Computed values

crystal; space group; system; theory; remark; result; experiment
Sb2Se2Te; R-3m; sheet, 1 layer; PBE+D3(BJ); -; cleavage energy Ecl 0.4 J/m2; -
GeSi2O6; C2; neutral Li in an interstitial position, relative to the pure elements, supercell of 36 atoms; SevenNet-0+D3(BJ) (machine-learned potential); -; E_f -1.3 eV; -
Hf2PbSiO8; I-4m2; -; DFT-PBEsol; -; me* 0.58 m₀; -
ScAu2; I4/mmm; (100) surface, 5.3 Å film; DFT-r2SCAN; doubtful: it includes the strain energy of another functional's geometry; surface energy per unit area 1.7 J/m2; -
ordered In0.75Ga0.25Se0.5S0.5; R3m; Cl substitutional on Se (next to 3 In), 1 out of 8; DFT (LDA); doubtful: it includes the strain energy of another functional's geometry; ΔE_sub -0.1 eV; -
K4HgP2(11-20); R-3m; t_film = 14.0 Å; DFT-PBE; doubtful: it includes the strain energy of another functional's geometry; surface energy per unit area 0.3 J/m2; -
monoclinic lithium carbonate(0 0 1); -; t_film = 8.7 Å; RPBE; doubtful: it includes the strain energy of another functional's geometry; surface energy per unit area 0.1 J/m2; -
PtNiGe2(0 1 0); Pmc2_1; t_film = 6.0 Å; DFT-PBEsol; -; computed band gap 0.0 eV; -
CuAl3(1 1 1); Pm-3m; t_film = 6.7 Å; EAM (force field); -; surface energy per unit area 1.1 J/m2; -
YCBr; C2/m; 2D slab, number of layers: 1; PBE+D3(BJ); -; vacuum work function 4.5 eV; -
Hf2Al3; Fdd2; (100) surface, 4.7 Å film; DFT-r2SCAN; -; surface energy per unit area 1.9 J/m2; -
Ba2OS(11-20); P3m1; t_film = 6.9 Å; HSE06@PBE; -; ionization potential 4.6 eV; -
CoNiB2(1 0 0); Pmn2_1; t_film = 8.9 Å; DFT-PBEsol; -; electronic DOS in a window of about ±0.2 eV centered on the Fermi energy 0.557 states/eV per atom; -
In2ScGaAl4O12; P1; -; SevenNet-0 (machine-learned potential); -; bulk modulus B 109 GPa; -
GaAl2P3; P3m1; -; DFT-PBEsol; -; mean atomic volume 20 Å3/atom; -
Sr2ZrSnO6; I4/m; N substitutional on O (6-fold site), 16.7% N-doped; DFT-r2SCAN; -; "a 5.768 Å; cell length c 8.380 Å; ⟨dNN⟩ (dopant site, 2-fold coordination) 2.118 Å; lattice volume change on a per-atom basis 2.161 %"; -
pyrite-type CdS2; Pa-3; Br substitutional on S, 1 out of 16; DFT-r2SCAN; -; ΔE_sub 0.4 eV; -
KInP2S7; C2; neutral S vacancy (site 4 of 4), supercell of 33 atoms; DFT-PBE; -; "avg. 1NN radial relaxation around the defect (+ outward, − inward) -0.310 Å; maximum host-atom displacement 0.667 Å"; -
TiV3O8; Cmmm; N substitutional on O (site 3 of 3), 1 out of 16; DFT-PBEsol; -; ΔE_sub 3.2 eV; -
tetragonal zirconium dioxide(1 0 0); -; t_film = 5.4 Å; DFT (LDA); -; E_vac − E_CBM 2.5 eV; ZrO2 (phase not stated): electron affinity 2.07 eV
In4Al2As5Sb; P1; Sn substituting for Al (site 1 of 2), 1 in 4; DFT-r2SCAN; -; "a 4.344 Å; unit-cell edge length b 7.444 Å; cell length c 11.33 Å; ⟨dNN⟩ (dopant site, 4-fold coordination) 2.719 Å; lattice volume change on a per-atom basis 2.813 %"; -
Ga2TeSSe; Cc; -; PBE+D2; -; me* 0.16 m₀; -
Na2Au(1 0 1); I4/mcm; t_film = 10.9 Å; r2SCAN+SOC; -; vacuum work function 2.8 eV; -
MgO; Fm-3m; neutral O vacancy, 32-atom cell, Mg-rich; MACE-MPA-0 (machine-learned potential); -; E_f 1.9 eV; -
BaSrLaRuO6; R3; -; DFT-PBEsol; -; formation energy from the elements -2.5 eV atom⁻¹; -
RuNiAl2(1 1 0); P4/mmm; t_film = 6.3 Å; DFT-PBEsol; -; electronic DOS in a window of about ±0.2 eV centered on the Fermi energy 0.489 states/eV per atom; -
Pb2ZrTiO6; P4mm; neutral Zr-on-Pb antisite (site 2 of 2), 30-atom cell; DFT-PBEsol; -; "avg. 1NN radial relaxation around the defect (+ outward, − inward) -0.094 Å; maximum host-atom displacement 0.663 Å"; -
ordered BiSbSe1.5TeS0.5; Cm; -; r2SCAN+D4; doubtful: the gap is so narrow that the bands may be inverted; hole conductivity effective mass (directional harmonic mean) 0.139 m₀; -
Nb3VS4Se4; -; sheet; RPBE; -; "electronic DOS in a window of about ±0.4 eV centered on the Fermi energy 0.531 states/eV per atom; spin polarization near the Fermi level 15.42 %; largest atomic spin magnetic moment 1.406 μB"; -
ordered In0.5Ga0.5Sb(11-20); P3m1; t_film = 4.5 Å; DFT-PBEsol; -; E_vac − E_CBM 3.8 eV; -
delafossite copper indium oxide(11-20); R-3m; t_film = 6.6 Å; DFT-PBEsol; -; E_vac − E_CBM 4.4 eV; -
cadmium(II) chloride (CdCl2); R-3m; 2D slab, 2 ML; HSE06@PBE; -; computed band gap 5.1 eV; bulk CdCl2 (R-3m): band gap 6.4 eV (single crystal, near-normal-incidence reflectance)